formula; symmetry; system; functional; remark; result; experimental value
Hf2GeSi3N8; Cm; -; PET-OMat-S (machine-learned potential); doubtful: the cell and its end members may not have kept one structure; energy of mixing from Ge3Si3N8 and Hf3Si3N8 in the Imm2 structure 73.79 meV/atom; -
In3GaTeSe3; P3m1; neutral point defect V_In (site 1 of 3), pure-element reservoirs, 32-atom supercell; PET-OMat-S+D3(BJ) (machine-learned potential); -; formation energy 2.22 eV; -
ZrTaSi2; R-3m; neutral point defect H_i, 28-atom supercell; DFT-r2SCAN; -; density of states within about 0.4 eV of the Fermi level 0.453 states/eV per atom; -
W; Im-3m; -; TPSS; -; volume 16.0 Å³/atom; volume 15.85 Å³/atom (298 K, diffraction)
zinc selenide(110) slab; -; 16.2 Å slab; LDA+U; -; electron affinity 4.49 eV; electron affinity 4.12 eV ((110) face, photoemission ionisation energy minus band gap)
BaSr2Ti2SnO9; P3m1; -; rigid-ion Morse (force field); -; "shear modulus (Hill average) 91.24 GPa; Young's modulus (Hill average) 230.5 GPa; highest zone-centre vibration of the computed cell 807.2 cm⁻¹; Poisson's ratio (Hill average) 0.263; longitudinal speed of sound in a polycrystal 6.978 km/s; transverse speed of sound in a polycrystal 3.957 km/s"; -
rock-salt HfC; Fm-3m; Sc substituting for Hf, 1 in 16; PET-OMat-S (machine-learned potential); -; substitution energy 1.18 eV; -
PbSn4Te5; I4/mmm; neutral point defect V_Sn (site 1 of 2), 30-atom supercell; DFT-PBE; -; "calculated widest gap near the Fermi level 0.374 eV; calculated gap between filled and empty levels 0.000 eV"; -
Cs3KBr4; Im-3m; -; DFT-PBE; -; formation energy -1.80 eV/atom; -
hexagonal cadmium selenide(10-10) slab; -; 11.4 Å slab; DFT (LDA); -; ionization energy 5.98 eV; CdSe (P63mc): ionisation energy 6.62 eV (photoemission)
L12 Ni3Fe(111) slab; Pm-3m; 6.1 Å slab; DFT (LDA); doubtful; spin polarisation near the Fermi level -60.37 %; -
Sc6TiAlN8; Fm-3m; -; DFT-PBEsol; -; "density of states within about 0.4 eV of the Fermi level 0.129 states/eV per atom; energy of mixing from Sc3AlN4 and Sc3TiN4 in the Pm-3m structure 11.27 meV/atom"; -